Calculated properties

When Na2BaNBr [P4/mmm] is calculated with PET-OMat-S (machine-learned potential), the volume is 25.9 Å³/atom.
We ran vdW-DF2 on Ba2TiMoO6 [Fm-3m] and found that its volume is 14.1 Å³/atom.
When Be3CaO4 [I-42m] is calculated with r²SCAN+rVV10, the volume is 8.6 Å³/atom.
When indium nitride [F-43m] is calculated with PET-OMAD-S (machine-learned potential), the volume is 15.5 Å³/atom. In experiments on InN (P63mc), the volume is 15.39 Å³/atom (diffraction).
We ran r²SCAN on cubic calcium titanate [Pm-3m] and found that its volume is 11.5 Å³/atom. Experiment gives CaTiO3 (Pnma) a volume of 11.18 Å³/atom (diffraction).
We ran PET-OMAD-S (machine-learned potential) on TiPtSiGe [Pmc21] (+3% isotropic strain within the (001) plane) (remark: doubtful: it relaxed to a cell whose proportions differ from the given one's by over 8%) and found that its volume is 15.8 Å³/atom.
When BaLaFe2O6 [R32] is calculated with PET-OMat-S (machine-learned potential), the volume is 12.7 Å³/atom.
We ran PBEsol on Ga5AlP6 [R3] and found that its volume is 20.2 Å³/atom.
We ran PBEsol on La2NiTi3O10 [I-4m2] and found that its volume is 11.6 Å³/atom.
We ran PBE on NaZnHBr2 [Pmmm] (pressurized to 10 GPa) and found that its volume is 17.1 Å³/atom.
When Cd3Zn2S5 [R3m] is calculated with Stillinger-Weber (force field), the volume is 22.6 Å³/atom.
When Cd2SeTe [P-6m2] is calculated with PBE, the volume is 26.6 Å³/atom.